Calculated properties

With HSE06 hybrid DFT, we obtain for TaCs3O4 in Pnma a calculated electronic band gap of 5.04 eV. Calculations on Pd2ScCa in Fm-3m with r2SCAN meta-GGA yield a calculated electronic band gap of 0.00 eV. Calculations on RhDySr3O6 in R-3c with HSE06 hybrid DFT (remark: 4f levels left out) yield a calculated electronic band gap of 4.08 eV. Calculations on Ta12WO33 in C2 with HSE06 hybrid DFT yield a calculated electronic band gap of 3.73 eV. With PBE0, we obtain for CaTe (calcium telluride) in Pm-3m a calculated electronic band gap of 1.03 eV. As measured, CaTe (Fm-3m) has an optical gap of 4.1 eV. Calculations on Cd4OS3 in Pmn2_1 with HSE06 hybrid DFT yield a calculated electronic band gap of 1.77 eV. With r2SCAN meta-GGA, we obtain for Nb4Ba5LiO15 in R-3m a calculated electronic band gap of 0.00 eV. With HSE06 hybrid DFT, we obtain for ordered CdTe0.25S0.75 in I-42m a calculated electronic band gap of 1.82 eV. Calculations on Ruddlesden-Popper Sr2TiO4 in I4/mmm with DD-RSH-CAM with spin-orbit coupling yield a calculated electronic band gap of 4.84 eV. When it is measured, the band gap is 3.52 eV (powder, 295 K, diffuse reflectance). With DD-r²SCANH with spin-orbit coupling, we obtain for Li2ZrN2 in P-3m1 a calculated electronic band gap of 3.05 eV. Calculations on KDy(CO3)2 in C2/c with HSE06 hybrid DFT (remark: 4f levels left out) yield a calculated electronic band gap of 6.29 eV. Calculations on MnMgAg2O4 in P2/m with HSE06 hybrid DFT yield a calculated electronic band gap of 1.73 eV.